Zn2STe [P3m1] by DFT-PBEsol -> VRH shear modulus G 26.70 GPa, Young's modulus E in the Hill approximation 69.83 GPa, c11 97.36 GPa, c12 43.64 GPa, c13 35.75 GPa
NaNCO [R3m], -1.2% biaxial strain in the (0001) plane by MACE-MPA-0 (machine-learned potential) -> atomic volume 14.7 Å^3/atom; vs measured: unstrained NaNCO (R3m): volume 13.93 Å³/atom (diffraction)
Sn₂InPd₂Au [P3̄m1] by DFT-r2SCAN -> DOS near E_F (about ±0.2 eV) 0.356 states/eV per atom, unscreened plasma energy averaged over polarisation directions 7.065 eV, ab-plane unscreened plasma frequency 7.198 eV, Drude plasma energy ħω_p along the c axis 6.790 eV, product of resistivity and electron mean free path, averaged over directions 9.996 10⁻¹⁶ Ω m², (ρλ)_ab 9.652 10⁻¹⁶ Ω m²
AlCo₂Nb [P4/mmm] by DFT-PBEsol -> min. optical phonon freq. at Γ (imag. as negative) 166.9 cm^-1